Calculated properties

Task: estimate the HSE06 result for SrAg4P2 (R-3m).
Answer: bulk elastic modulus 69 GPa

Task: estimate the HSE06 result for CaCd2C3N6 (C2/m).
Answer: calculated electronic band gap 3.75 eV

Task: estimate the r²SCAN result for ordered SnS0.25Te0.75 (R-3m) (constrained to the Pb4STe3 lattice).
Answer: calculated lowest direct bandgap 0.255 eV

Q: What does SCAN give for PbGe12Si3 (P3m1)?
A: The cell volume per atom is 23.2 Å3/atom.

Q: What does PBEsol give for NiPt (R-3m) (biaxially strained by +2.25% in the (10-10) plane) (remark: without LO-TO splitting)?
A: The highest phonon wavenumber at q = 0 (without LO–TO splitting) is 234 cm⁻¹.

Q: What does PET-OMAD-S (machine-learned potential) give for ZnInCd3 (Cm)?
A: The lowest zone-center optical phonon frequency (negative if imaginary) is 47.14 cm⁻¹.

Task: estimate the r²SCAN result for MgCu2SiS4 (I-42m) (biaxially strained by +0.75% in the (001) plane).
Answer: length of lattice vector a 5.432 angstrom, cell parameter along the c axis 10.13 angstrom, volumetric mass density 3.420 g/cm3, avg. NN distance r_NN 2.226 angstrom, shortest bond length from Cu to its first coordination sphere 2.303 angstrom and longest Cu–neighbour distance in the first coordination sphere 2.303 angstrom
Measurements on unstrained MgCu2SiS4 (phase not stated) find a density of 3.392 g/cm³ (X-ray density, orthorhombic).

Q: What does r²SCAN give for Mn2InSbO6 (R3) (remark: not the ground state)?
A: The volumetric mass density is 6.191 g/cm3, the avg. NN distance r_NN is 2.030 angstrom, the length of lattice vector a is 5.395 angstrom, the cell parameter along the c axis is 14.12 angstrom and the mean Mn-site bond distance (CN = 6) is 2.223 angstrom.

Q: What does HSE06 give for Au2AgNiIn2 (P-4m2) (remark: without LO-TO splitting)?
A: The highest phonon wavenumber at q = 0 (without LO–TO splitting) is 165 cm⁻¹.

Q: What does PET-OMat-S (machine-learned potential) give for ZnAl4Sb4S (R3m) ([0001], [1-100] shear strain component = +3.38%)?
A: The lowest zone-center optical phonon frequency (negative if imaginary) is 34.54 cm⁻¹.

Q: What does r2SCAN+SOC give for ordered K0.5Na0.5BaBr3 (R3) (biaxially strained by -1.5% in the (0001) plane)?
A: The strain energy E_s is 1.179 meV atom⁻¹ and the mean in-plane stress σ_∥ (positive = tensile) is -0.317 GPa.

Task: estimate the PET-OMat-S (machine-learned potential) result for MgZrZn6 (P4/mmm).
Answer: lowest zone-center optical phonon frequency (negative if imaginary) 81.77 cm⁻¹

Task: estimate the r²SCAN result for FeNi2ZnN (P4/mmm).
Answer: length of lattice vector a 3.787 angstrom, volumetric mass density 7.874 g/cm3 and avg. NN distance r_NN 2.031 angstrom

Q: What does SevenNet-0 (machine-learned potential) give for FeNi7 (Fm-3m)?
A: The lowest zone-center optical phonon frequency (negative if imaginary) is 135.1 cm⁻¹.

Q: What does PBEsol give for palladium monogermanide (P4/nmm)?
A: The cell volume per atom is 15.3 Å3/atom.
Measurements on PdGe (Pnma) find a volume of 15.75 Å³/atom (diffraction).

Task: estimate the LDA (VWN) result for Z-phase TaCrN (P4/nmm).
Answer: DOS near E_F (about ±0.2 eV) 0.349 states/eV per atom

Q: What does PBEsol give for WMo2Al (P4_2/mmc)?
A: The single-crystal elastic constant C33 is 498.9 GPa, the single-crystal elastic constant C44 is 113.9 GPa, the isotropic Poisson ratio (VRH) is 0.268, the longitudinal wave speed c_L in a polycrystal is 6.224 km/s, the S-wave velocity of the polycrystalline material is 3.507 km/s and the Θ_D (elastic) is 471.1 K.

Q: What does SOGGA give for TiPdGe (P-62m)?
A: The formation enthalpy is -0.78 eV/atom.

Task: estimate the HSE06 result for HfTaNbC3 (Imm2) (-1.5% strain applied along the [100] axis).
Answer: cell volume per atom 11.3 Å3/atom

Task: estimate the GW (G0W0 from HSE06) result for KInC2O6 (R-3).
Answer: calculated electronic band gap 7.06 eV

Q: What does PBEsol give for Ba3Sc2O6 (I4/mmm)?
A: The polarization-averaged long-wavelength refractive index is 2.094 and the signed birefringence (n_ε − n_ω) is 0.012.

Q: What does HSE06 give for zinc blende magnesium telluride?
A: The calculated electronic band gap is 3.26 eV.
In experiments on it, the band gap is 3.4 eV (zincblende, direct, low temperature).

Q: What does SevenNet-l3i5+D3(BJ) (machine-learned potential) give for CaClI (C2/m) (-3% strain applied along the [001] axis)?
A: The strain energy E_s is 2.686 meV atom⁻¹ and the axial stress under uniaxial loading (tensile positive) is -0.855 GPa.

Task: estimate the r2SCAN+D3(BJ)-ATM result for LaScSe2O2 (Aea2).
Answer: cell volume per atom 18.5 Å3/atom

Task: estimate the SevenNet-0 (machine-learned potential) result for ilmenite-type ZnTiO3 (R-3) (remark: without LO-TO splitting).
Answer: highest phonon wavenumber at q = 0 (without LO–TO splitting) 672 cm⁻¹

Task: estimate the r²SCAN result for MnPd2 (Immm) (remark: not the ground state).
Answer: lowest zone-center optical phonon frequency (negative if imaginary) 117.8 cm⁻¹

Task: estimate the PBEsol+D3(BJ) result for Mg2Al2S2Se3 (P-3m1) (remark: without LO-TO splitting).
Answer: highest phonon wavenumber at q = 0 (without LO–TO splitting) 575 cm⁻¹

Task: estimate the LDA result for Nb2Al (I4/mmm).
Answer: DOS near E_F (about ±0.2 eV) 1.023 states/eV per atom and average Fermi velocity 2.987 10⁵ m/s

Task: estimate the WC result for LaTi2Ga2 (I4/mmm) (constrained to the LaSc2Ga2 lattice).
Answer: calculated electronic band gap 0.00 eV

Task: estimate the LDA result for CsAcO2 (P6_3/mmc).
Answer: formation enthalpy -2.80 eV/atom

Q: What does PET-OMAD-S (machine-learned potential) give for Ti5Al2 (C2/m)?
A: The formation enthalpy is -0.26 eV/atom.

Q: What does TPSS give for Al3N2Sb (P3m1) (constrained to the Al3N2As lattice)?
A: The DOS near E_F (about ±0.2 eV) is 0.413 states/eV per atom.